Calculated properties

Within vdW-DF2, CrOCl in Pmmn, #59 is found to have a c33 of 31.0 GPa, a c44 of 11.9 GPa and a c66 of 46.8 GPa.
Nd2Ti2O7 in P21 was studied in r2SCAN+rVV10, where its E_f equals -3.7 eV atom⁻¹.
CrC₆O₆ in Pnma, #62 was studied in DFT-LDA, where its unit-cell edge length a equals 11.081 Å, its unit-cell parameter b equals 10.586 Å and its lattice constant c equals 5.997 Å. Experimentally, it has a = 11.474, b = 10.894, c = 6.189 Å (11 K, diffraction, on the paper's own axes).
Within DFT (PBEsol), W in Im-3m is found to have a shear modulus (isotropic average) of 159 GPa, an E_iso of 410 GPa, an isotropic Poisson ratio ν of 0.290, a c11 of 554 GPa, a c12 of 212 GPa and a c13 of 212 GPa. Measurements on it find a shear modulus of 160 GPa (isotropic-solid value), a Young's modulus of 400 GPa (bulk), a Poisson's ratio of 0.28 (wire), a C11 of 515 GPa (single crystal) and a C12 of 204.4 GPa (single crystal, 300 K).
B11 ZrAg in P4/nmm was studied in RPBE, where its E_f equals -0.1 eV atom⁻¹.
Within DFT (PBE), calcite-type MnCO₃ is found to have an E_f of -1.4 eV atom⁻¹. As measured, it has a formation enthalpy of -895 kJ/mol (298 K).
wurtzite AlN was studied in revPBE+D3, where its mean atomic volume equals 10 Å³/atom. In experiments on it, the volume is 10.43 Å³/atom (diffraction).
Within DFT (PBE), wurtzite BeO (remark: the highest of several in any direction) is found to have a Γ-point LO phonon wavenumber of 1066 cm-1. In experiments on BeO (P63mc), the zone-centre LO phonon is 1085 cm⁻¹ (wurtzite, single crystal, A1).
Within BLYP, B2 CoAl in Pm-3m, #221 is found to have a unit-cell edge length a of 2.878 Å. As measured, it has a = 2.86 Å (CsCl type).
Within r2SCAN+D3, HoRh in Pm-3m, #221 is found to have a mean atomic volume of 19 Å³/atom. In experiments on HoRh (Pm-3m), the volume is 19.44 Å³/atom (diffraction).
Within DFT-LDA, EuZn₂P₂ in P-3m1, #164 is found to have a unit-cell edge length a of 3.977 Å and a lattice constant c of 6.636 Å. Experimentally, it has a = 4.085, c = 7.002 Å (trigonal anti-La2O3 (CaAl2Si2) type, single crystal, 213 K, single-crystal X-ray diffraction).
hexagonal close-packed Lu was studied in OFR2, where its Lu spin moment equals 0.00 Bohr magnetons.